Computed values

1. monoclinic CoPtTi2Zr2 (C2/m, monoclinic): PET-OMat-S (machine-learned potential) bulk modulus K 142 GPa
2. cubic Co2SnZr (Fm-3m, cubic), at the lattice parameters of TiCo2Sn: MACE-MPA-0 (machine-learned potential) bulk modulus K 259 GPa
3. HfTaC (P3m1), on the lattice of TiTaC: SevenNet-l3i5 (machine-learned potential) bulk modulus K 262 GPa
4. monoclinic C4HfSr (C2/m, monoclinic): PET-OMat-S (machine-learned potential) bulk modulus K 105 GPa
5. Co (Fm-3m): MACE-MPA-0 (machine-learned potential) bulk modulus K 206 GPa [experimental value: bulk modulus = 182 GPa (300 K)]
6. rhombohedral AuGe2In2Pt (R-3m, rhombohedral): SevenNet-l3i5 (machine-learned potential) bulk modulus K 64 GPa
7. orthorhombic O8Si3Zr (Cmmm, orthorhombic): r2SCAN+rVV10 bulk modulus K 279 GPa
8. Mo6PtAl (Pm-3): PET-OMat-S (machine-learned potential) bulk modulus K 217 GPa
9. Al4P3As (I-42m): PET-OMAD-S (machine-learned potential) bulk modulus K 79 GPa
10. Mg4TeSeS2 (Cm): SevenNet-l3i5 (machine-learned potential) bulk modulus K 44 GPa
11. delta-NNb: DFT (r2SCAN) bulk modulus K 325 GPa [experimental value: bulk modulus = 292 GPa (single crystal, from measured single-crystal elastic constants)]
12. rhombohedral Fe3In2 (R-3m, rhombohedral): PET-OMat-S (machine-learned potential) bulk modulus K 85 GPa